Computed values

Q: What does r2SCAN give for LaTaP2 (R-3m)?
A: The electronic DOS in a window of about ±0.2 eV centered on the Fermi energy is 0.358 states/eV per atom, the average Fermi velocity is 4.515 10⁵ m/s, the VRH shear modulus G is 69.67 GPa, the Hill-averaged Young's modulus is 175.9 GPa, the C11 is 206.5 GPa and the C12 is 64.04 GPa.

Q: What does HSE06+D3(BJ) give for GeS2 (P63/mmc) (remark: doubtful: it includes the strain energy of another functional's geometry)?
A: The E_f is 0.03 eV per atom.
As measured, GeS2 (P21/c) has a formation enthalpy of -125 kJ/mol (at 298 K, by fluorine bomb calorimetry).

Task: estimate the LAK result for GaB4As3PSb (P1) (+2% biaxial strain parallel to (100)).
Answer: calculated lowest direct band-gap energy E_dir 2.291 eV

Q: What does r2SCAN+rVV10 give for Ba2MnPtN (P4/mmm) (at p = 4 GPa)?
A: The magnetic moment per atom is 0.00 Bohr magnetons per atom.

Q: What does r2SCAN give for W2Mo2NbCrC6 (Cm) (-3.6% biaxial strain parallel to (001))?
A: The electronic DOS in a window of about ±0.4 eV centered on the Fermi energy is 0.309 states/eV per atom, the strain energy per atom is 67.98 meV per atom and the average in-plane stress (σ_xx + σ_yy)/2 (tensile > 0) is -31.31 GPa.

Task: estimate the HSEsol+SOC result for dibarium trisilicate (Ba2Si3O8) (P21) (+1.5% biaxial strain parallel to (001)).
Answer: m_e* 0.46 mₑ

Q: What does PET-OMat-S (machine-learned potential) give for Mg6S4SeTe (Cm)?
A: The VRH shear modulus G is 16.94 GPa, the Hill-averaged Young's modulus is 45.48 GPa, the Voigt-Reuss-Hill Poisson ratio ν_VRH is 0.343, the longitudinal sound velocity v_l (polycrystalline) is 5.196 km s⁻¹, the polycrystalline transverse sound velocity is 2.542 km s⁻¹ and the Debye characteristic temperature from elastic data is 289.3 K.

Q: What does TASK give for CaMgMnGa2 (P4/mmm)?
A: The magnetic moment per atom is 0.43 Bohr magnetons per atom.